Computed values

Task: estimate the DFT-PBEsol result for InBP2 (P-3m1).
Answer: mean atomic volume 16.3 Å3/atom

Task: estimate the DFT-PBEsol result for Ni4Re (I4/m).
Answer: mean atomic volume 11.1 Å3/atom

Q: What does PET-OMat-S (machine-learned potential) give for Hf4CN2 (I-4m2)?
A: The mean atomic volume is 13.6 Å3/atom.

Task: estimate the PBE+D3(BJ) result for MgO2Zn (P3m1).
Answer: mean atomic volume 12.0 Å3/atom

Q: What does DFT-PBE give for MoN2Zr (R-3m) (+4.5% uniaxial strain parallel to [1-100])?
A: The mean atomic volume is 11.2 Å3/atom.

Q: What does DFT-PBEsol give for AlAsBSb (P1)?
A: The mean atomic volume is 20.5 Å3/atom.

Q: What does GFN1-xTB (tight binding) give for AsGa2In2P3 (R3m)?
A: The mean atomic volume is 24.4 Å3/atom.

Task: estimate the PBE+D3(BJ) result for In2SSe (P3m1).
Answer: mean atomic volume 27.7 Å3/atom

Task: estimate the DFT-PBE result for Ba2Cr2CuP4 (Ibam).
Answer: mean atomic volume 21.8 Å3/atom

In the lab, Nb (Im-3m) shows a volume of 18.07 Å³/atom (diffraction).
Q: What does revPBE give for body-centered cubic Nb?
A: The mean atomic volume is 18.4 Å3/atom.

Q: What does DFT-PBE give for AlGaInP3 (Imm2) (+1% (001) biaxial strain)?
A: The mean atomic volume is 23.0 Å3/atom.

Task: estimate the PBE+D3(BJ) result for NbWO4 (Cm).
Answer: mean atomic volume 11.9 Å3/atom

In experiments on CrO3 (Ama2), the volume is 14.71 Å³/atom (diffraction).
Q: What does DFT (LDA) give for CrO3 (Ama2)?
A: The mean atomic volume is 12.6 Å3/atom.

Q: What does DFT (LDA) give for Bi2InN3 (P-3m1)?
A: The mean atomic volume is 14.9 Å3/atom.

Q: What does PET-OMat-S+D3(BJ) (machine-learned potential) give for NaLi5Sb2 (P3m1)?
A: The mean atomic volume is 19.8 Å3/atom.

Task: estimate the rev-vdW-DF2 result for C4Ge4HfSi7 (P3m1).
Answer: mean atomic volume 15.1 Å3/atom